Calculated properties

| Formula | Space group | System | Method | Remark | Result | measured |
|---|---|---|---|---|---|---|
| W2MoO9 | Cmmm | (001)-plane biaxial strain: +2% | HSE06@PBE | - | theoretical min. direct gap 2.418 eV | - |
| AlBN2 | P3m1 | - | DFT-PBEsol | doubtful | effective mass of electrons 0.65 m₀ | - |
| tetragonal GeO2 | - | +0.8% strain applied along the [100] axis | DFT-PBE | - | directional harmonic mean hole mass ⟨1/m_h*⟩⁻¹ 1.383 m₀; E(ε) − E(0) 0.307 meV atom⁻¹; longitudinal stress in uniaxial tension (+) or compression (−) 1.389 GPa | - |
| ReMoTe4 | P-6m2 | - | DFT (LDA) | - | cell volume per atom 23.7 Å3/atom | - |
| ordered MnS0.5Te0.5 | Cm | - | DFT-PBE | - | net spin moment 2.47 μ_B/atom | - |
| WMoN2 | Pmm2 | +3% biaxial strain in the (010) plane | DFT-r2SCAN | - | Fermi-level density of states 0.557 states/eV per atom; Fermi velocity averaged over the Fermi surface 5.095 10⁵ m/s | - |
| SbO | Pm-3m | - | r2SCAN+rVV10 | - | cell volume per atom 16.4 Å3/atom | - |
| ordered Cd0.25Mg0.75O | P3m1 | - | MACE-MPA-0 (machine-learned potential) | - | softest optical mode frequency at q = 0 (negative if unstable) 60.77 cm-1 | - |
| NbW3Se6Te2 | Pm | - | PBE+D3(BJ) | doubtful | N(E) within ~0.4 eV of E_F 0.281 states/eV per atom | - |
| ZrSn4S10 | P-3m1 | (0001)-plane biaxial strain: -1.6% | vdW-DF | - | E(ε) − E(0) 5.358 meV atom⁻¹; half-trace of the in-plane stress tensor (compression negative) -2.125 GPa | - |
| wurtzite GaN | - | - | PW91 | - | incompressibility 185 GPa | bulk modulus 188 GPa (hexagonal) |
| Bi3Ge | Cm | in the Bi3Sb lattice | AM05 | doubtful | Fermi velocity averaged over the Fermi surface 6.733 10⁵ m/s | - |
| KSn2AsBr2 | P-6m2 | - | rev-vdW-DF2 | - | incompressibility 31 GPa | - |
| CaMgCuO3 | Imm2 | - | DFT-PBEsol | - | longest Cu bond length in the first coordination shell 1.951 angstrom | - |
| GeHf2N4 | Pm | - | DFT-PBEsol | - | enthalpy of formation -1.01 eV/atom | - |
| NbOs2Al | Fm-3m | - | DFT (LDA) | - | N(E) within ~0.2 eV of E_F 0.108 states/eV per atom | - |
| 21R-ZnS | R3m | - | DFT-PBE | - | cell volume per atom 20.2 Å3/atom | ZnS (16-layer polytype, P63mc): volume 19.78 Å³/atom (diffraction) |
| ordered PbS0.75Se0.25 | R-3m | - | DFT-HSE06 | - | theoretical bandgap 0.68 eV | - |
| B2 HfRu | Pm-3m | - | DFT-PBE | - | N(E) within ~0.2 eV of E_F 0.215 states/eV per atom; Fermi velocity averaged over the Fermi surface 6.270 10⁵ m/s | - |
| ScYGaN3 | Cm | - | DFT (LDA) | - | effective mass of electrons 0.33 m₀ | - |
| MoReS4 | - | sheet, uniaxial strain of +1% in the sheet plane, transverse to the shortest primitive vector | DFT-PBE | - | transverse in-plane strain ε_trans -0.161 % | - |
| hexagonal diamond Si | P6_3/mmc | - | GFN1-xTB (tight binding) | - | incompressibility 83 GPa | Si (Fd-3m): bulk modulus 99 GPa (experimental reference value) |
| Sn3PtS8 | P-3m1 | - | SCAN | - | directional harmonic mean hole mass ⟨1/m_h*⟩⁻¹ 1.758 m₀ | - |
| rutile MoO2 | P4_2/mnm | at 5 GPa, starting from the P-421m structure | DFT (LDA) | - | N(E) within ~0.2 eV of E_F 1.004 states/eV per atom; spin polarization near the Fermi level 29.66 %; highest spin moment of any atom 1.107 μ_B; enthalpy referenced to the rutile-type (P4₂/mnm) polymorph 0.000 meV atom⁻¹ | - |
| PdNi | R-3m | (0001)-plane biaxial strain: -2% | DFT (LDA) | - | net spin moment 0.47 μ_B/atom | - |
| LuTaO4 | Cmmm | - | SevenNet-0 (machine-learned potential) | - | polycrystalline shear modulus in the Voigt-Reuss-Hill approximation 79.22 GPa; Hill Young's modulus E_H 206.8 GPa; Poisson's ratio (Hill) 0.305; longitudinal wave velocity of the polycrystalline aggregate 5.623 km s⁻¹; transverse wave speed c_T in a polycrystalline solid 2.979 km s⁻¹; Debye temperature (elastic) 421.4 K | - |
| TaS2 | - | sheet | DFT-PBE | - | softest optical mode frequency at q = 0 (negative if unstable) 218.7 cm-1 | - |
| ordered W0.25Mo0.75Te2 | Imm2 | +0.5% strain applied along the [001] axis | rev-vdW-DF2 | - | longest Mo bond length in the first coordination shell 2.738 angstrom; average lateral strain -0.106 % | - |
| B3 AlP | - | (110) plane strained biaxially by +2.4%, remaining dimensions unchanged | GW (G0W0@PBE) | - | theoretical bandgap 2.34 eV | unstrained AlP (sphalerite, F-43m): band gap 2.5 eV (298 K) |
| Sr2Fe2O5 | Ima2 | spins ferromagnetic | DFT-PBEsol | - | N(E) within ~0.4 eV of E_F 0.451 states/eV per atom; spin polarization near the Fermi level -35.29 %; highest spin moment of any atom 3.511 μ_B | Sr2Fe2O5 (Pnma): ordered moment 4.5 μB (for Fe, 77 K) |
| Au4NCl | I-4m2 | - | DFT-PBEsol | - | cell volume per atom 17.8 Å3/atom | - |
| GeC3O8 | C2 | [100] axis strained by +3%, remaining dimensions unchanged | DFT-PBEsol | - | effective mass of electrons 0.88 m₀ | - |